Computed values

| compound | space group | theory | result | experiment |
|---|---|---|---|---|
| Se | P3121 | PET-OMAD-S+D3(BJ) (machine-learned potential) | cell volume per atom 22.4 Å³/atom | volume 26.10 Å³/atom (diffraction) |
| In4Se3S | P3m1 | HSE | calculated energy gap 1.30 eV | - |
| CoCu | P2/m | GGA-PBEsol | formation energy 0.15 eV/atom | - |
| γ-GaSe | R3m | LDA | G_Hill 19.17 GPa; E_VRH 47.80 GPa; c11 104.1 GPa; c12 27.32 GPa; c13 12.44 GPa | - |